Calculated properties

| Compound | Symmetry | System | experimental value | Method | Remark | Result |
|---|---|---|---|---|---|---|
| orthorhombic PdPt3Si2 | Amm2 | - | - | LDA | doubtful: it includes the strain energy of another functional's geometry | ΔHf -0.7 eV/atom |
| cubic strontium zirconate (SrZrO3) | Pm-3m | in the unit cell of SrTiO3 | - | PBE | - | computed smallest valence-to-conduction band gap at the same k-point 3.616 eV |
| trigonal ordered Ge0.25Si0.75 | P3m1 | -2% (10-10) biaxial strain | Ge0.25Si0.75 (diamond-type random alloy, Fd-3m): highest zone-centre phonon = 502 cm⁻¹ (film, 300 K, Raman scattering) | LDA | without LO-TO splitting | highest Γ-point phonon frequency 512 cm-1 |
| trigonal ordered In0.5Ga0.5N | P3m1 | - | - | PBEsol | - | unit-cell parameter a 3.354 Å; unit cell dimension c 11.00 Å; density 6.586 g/cm3; average nearest-neighbor distance 2.009 Å |
| Hg2SSe | P-4m2 | +1% biaxial strain in the (001) plane, other dimensions held | - | PBE | without LO-TO splitting | highest Γ-point phonon frequency 201 cm-1 |
| rhombohedral ClCsIK | R3m | - | - | PBE | - | ΔHf -1.8 eV/atom |
| rhombohedral barium manganite (BaMnO3) | R3m | +4.5% (0001) biaxial strain | unstrained BaMnO3 (hexagonal, P63/mmc): ordered moment = 3 μB (for Mn, 1.8 K) | HSE06 | - | largest local magnetic moment (spin contribution) 2.986 μB |
| CdSSeSn | - | free-standing 2D crystal, in the unit cell of SnGeSSe | - | HSEsol | - | E_vac − EF 3.9 eV |
| rhombohedral Al2AsBi | R3m | - | - | PBE+D3(BJ) | - | volume 27 Å^3/atom |
| Mg2AuAg | Fm-3m | +3% biaxial strain in the (111) plane, other dimensions held | - | EAM (force field) | - | E_strain 20.39 meV per atom; average of the two in-plane principal stresses (tension taken as positive) 5.146 GPa |
| rhombohedral GeO12SiSn2Zn4 | R3 | - | - | r²SCAN+rVV10 | - | ΔHf -1.9 eV/atom |
| trigonal AlCu2InO4 | P-3m1 | in the unit cell of Cu2GaAlO4 | - | PBE | doubtful | harmonic mean of the directional hole effective masses 3.323 m_0 |
| tetragonal BiGa4Sb3 | P-4m2 | - | - | PBE | without LO-TO splitting | highest Γ-point phonon frequency 207 cm-1 |
| monoclinic CN2NbTa2 | Pm | under uniaxial strain of +1.5% in the [010] direction | - | r²SCAN | - | maximum first-shell bond length around nitrogen 2.212 Å; mean transverse normal strain -0.269 % |
| trigonal C4Hf2SiW | P3m1 | - | - | PBE | - | near-Fermi-level density of states (DOS, window half-width ≈ 0.2 eV) 0.405 states/eV per atom |
| tetragonal niobium phosphide (NbP) | I4_1md | -3% (001) biaxial strain | - | r²SCAN | - | volume 15 Å^3/atom |